HfSiO₄ (I4₁md) was studied in SevenNet-l3i5 (machine-learned potential), where its E_f equals -2.9 eV atom⁻¹. As measured, HfSiO4 (I41/amd) has a formation enthalpy of -2050 kJ/mol (powder, 298 K, drop solution calorimetry).
Pd₂SnSe₃ (P-3m1) was studied in PET-OMat-S (machine-learned potential), where its lowest optical phonon frequency at Γ (imaginary shown as negative) equals 66.93 cm^-1.
Within GGA-PBEsol, ScNbFeSi₂ (C2/m) is found to have a density of states within about 0.4 eV of the Fermi energy of 0.759 states/eV per atom.
CaAl₂O₄(010) surface (P2₁/m) (7.5 Å thick layer) was studied in HSEsol, where its valence band maximum below the vacuum level equals 6.4 eV.
Within HSE06+D3, a sheet of TeSe2 (R-3m) (1 layer) is found to have a CBM depth below vacuum of 5.0 eV.
Within HISS+SOC, a neutral S vacancy (6-fold site) in a sheet of Sb2STe2 (40-atom cell) (remark: doubtful: the cells may differ in a second way, such as a distortion that only some of them made, so their differences needn't come from the stated change) is found to have a CBM depth below vacuum of 4.4 eV.
Within r²SCAN+D3(BJ)-ATM, SrCa₃Zn₂(110) surface (P4/mmm) (10.5 Å thick layer) is found to have a vacuum work function of 2.9 eV.
Within GGA-PBEsol, BaSr₂SnO (P4/mmm) is found to have an E_f of -1.5 eV atom⁻¹.
Within r²SCAN+SOC, a neutral Hf self-interstitial in CuHf₂Bi₃ (P-4m2) (supercell of 24 atoms) is found to have a density of states within about 0.4 eV of the Fermi energy of 0.521 states/eV per atom.
Within GGA-PBEsol, the (100) surface of Ag2GaBS4 (I-4) (13.7 Å film) is found to have a CBM depth below vacuum of 4.8 eV.
The (100) surface of Sn5As4P (I4/mmm) (8.0 Å film) was studied in GGA-PBEsol, where its vacuum work function equals 4.8 eV.
Ga-site Zn in GaAl₂B₂N₅ (Imm2) (site fraction 1/5) was studied in r²SCAN, where its total magnetization of the cell equals 1 Bohr magnetons and its largest atomic spin magnetic moment equals 0.251 Bohr magnetons.